First-principles data

| Compound | Symmetry | System | Functional | Remark | Mean atomic volume [Å³/atom] | measured |
|---|---|---|---|---|---|---|
| Nb₂IrAl₃ | P6₃/mmc, no. 194 | - | LDA | - | 15.0 | - |
| Ba3CaFeRuO9 | P3m1 | - | PBEsol | doubtful | 13.2 | - |
| SnSiO4 | P63 | - | r2SCAN | - | 19.2 | - |
| MnCoNiTl | F4̄3m, no. 216 | - | r2SCAN | - | 14.1 | - |
| Hf₂S | P6₃/mmc, no. 194 | -1.2% (101̄0) biaxial strain | mBEEF | - | 18.7 | - |
| NbSiAs | P4/nmm, no. 129 | - | r2SCAN | - | 16.2 | volume = 16.04 Å³/atom (diffraction) |
| Na₂HgCl₄ | Cmmm, no. 65 | - | LDA | - | 23.5 | - |
| SrZrN₂ | R3̄m, no. 166 | +1.2% (0001) biaxial strain | PBEsol | - | 14.5 | - |
| ordered CdSe₀.₅S₀.₅ | C2/m, no. 12 | - | HSE06 | - | 21.7 | - |
| monoclinic fergusonite LuNbO₄ | - | +2.4% uniaxial deformation along [100] | PBEsol | - | 11.8 | - |
| 27R-SiC | R3m | +1.5% uniaxial strain along [1-100] | non-SCC DFTB (tight binding) | - | 10.7 | unstrained SiC (27-layer polytype, R3m): volume = 10.34 Å³/atom (diffraction) |
| Ga₄PAsSb₂ | Pmm2, no. 25 | - | PBEsol | - | 24.8 | - |
| In₆GaSb₇ | R3m, no. 160 | - | r2SCAN | - | 34.3 | - |
| BiVO4 | C2 | - | HSE06 | - | 16.6 | BiVO4 (Pbcn): volume = 13.46 Å³/atom (diffraction) |
| B5N2P2As | Cm | - | rev-vdW-DF2 | - | 9.6 | - |
| Heusler Pd₂InMg | - | - | SevenNet-0 (machine-learned potential) | - | 17.2 | - |
| NbO | P6̄m2, no. 187 | - | HSE06 | - | 11.0 | NbO (Pm-3m): volume = 12.44 Å³/atom (diffraction) |
| YFI2 | P63/mmc | - | HSE06+D3 | - | 28.7 | - |
| In5PAs3Sb | Imm2 | - | r2SCAN | - | 29.2 | - |
| TiTa₅ | C2/m, no. 12 | - | r2SCAN+rVV10 | - | 17.7 | - |
| Ti4Fe | I4/m | - | r2SCAN | - | 15.3 | - |
| Mn2AlSi | P4/mmm | - | r2SCAN | - | 11.6 | - |
| MgSn₂ZnSe₄ | P4̄2m, no. 111 | - | PBEsol | - | 30.0 | - |
| CsRb2NbSe3Te | Cm | - | LDA | - | 35.6 | - |